First-principles data

At the optB88-vdW level, In4AlAs4Sb [R3m] shows a formation energy of -0.2 eV per atom.
According to rev-vdW-DF2, rhombohedral Co1 O2 Pt1 [R$\bar{3}$m] has a calculated band gap of 0.0 eV. Measurements on it find a band gap of 0 eV (delafossite 3R, metallic, no gap).
According to r2SCAN, orthorhombic Co2 Pb1 Sn3 [Fmm2] (at 8 GPa) has a lattice constant a of 5.370 Å, a lattice constant b of 8.888 Å, a lattice constant c of 8.803 Å, a density of 10.77 g/cm³, a mean distance to the nearest neighbour of 2.671 Å and a shortest distance from Pb to its first shell of neighbours of 2.720 Å.
At the HSE06+D3(BJ) level, W2S [P4/nmm] (on the lattice of Nb2S) shows a calculated band gap of 0.0 eV.
According to PET-OMat-S (machine-learned potential), tetragonal Cu2 Mg1 S4 Si1 [I$\bar{4}$2m] (+1.5% biaxial strain in the (001) plane) has a volume of 19 Å³ per atom. Measurements on unstrained Cu2 Mg1 S4 Si1 (Pmn21) find a volume of 18.83 Å³/atom (293 K, diffraction).
At the HISS level, orthorhombic O7 Si2 Sr1 Ti1 [Cmcm] (-0.75% uniaxial strain along [001]) shows a calculated band gap of 6.9 eV.
At the PET-OMAD-S (machine-learned potential) level, LaCuGa2 [R-3m] (on the lattice of LaAuGa2) shows a lowest optical phonon at the zone centre (negative if imaginary) of 65.28 cm⁻¹.
According to LDA, tetragonal cadmium indium telluride [I4/m] has a volume of 33 Å³ per atom. In experiments on CdIn2Te4 (I-4), the volume is 34.10 Å³/atom (diffraction).
At the HSE06 level, tetragonal Cu1 Rh2 Ti1 [P4/mmm] shows a formation energy of -0.7 eV per atom.
At the LDA level, LaInSiSn [Pmmm] (on the lattice of LaInGaSn) (remark: doubtful) shows a mean Fermi velocity of 6.832 10⁵ m/s.
At the SG4 level, rhombohedral Al3 O8 Sc1 Zn2 [R$\bar{3}$m] shows a hole mass (harmonic mean over directions) of 1.313 m_e.
According to mBEEF, Mo2ReSSe5 [Cm] (-2.4% biaxial strain in the (001) plane) has a density of states within about 0.2 eV of the Fermi level of 0.432 states/eV per atom.
According to vdW-DF3-opt2, MgGa4As4Se [R3m] (remark: doubtful: it includes the strain energy of another functional's geometry) has a formation energy of -0.5 eV per atom.
At the mBEEF level, cubic Ag1 Al1 Cu1 Zn1 [F$\bar{4}$3m] shows a density of states within about 0.2 eV of the Fermi level of 0.171 states/eV per atom and a mean Fermi velocity of 15.07 10⁵ m/s.
At the SevenNet-0 (machine-learned potential) level, trigonal Cd1 Pb1 S3 Sn1 [P3m1] (-0.75% biaxial strain in the (0001) plane) (remark: without LO-TO splitting) shows a highest zone-center phonon frequency of 250 cm⁻¹.
At the PBEsol level, SrCa2As2 [P-3m1] shows an elastic Debye temperature of 264.3 K.